When Fe2SrO4 [Pca21] is calculated with r2SCAN, the average volume per atom is 14 Å³ per atom. When Fe2SrO4 (P21/c) is measured, the volume is 14.32 Å³/atom (diffraction).

We ran Boltzmann equation in r2SCAN+U on MgFeV4O12 [C2/c] (temperature: 300) and found that its mean phonon Γ/ω at room temperature (r2SCAN+U BTE) is 5.69 % and its relative contribution of phonon coherences to the lattice thermal conductivity at room temperature (BTE, r2SCAN+U) is 44.97 %.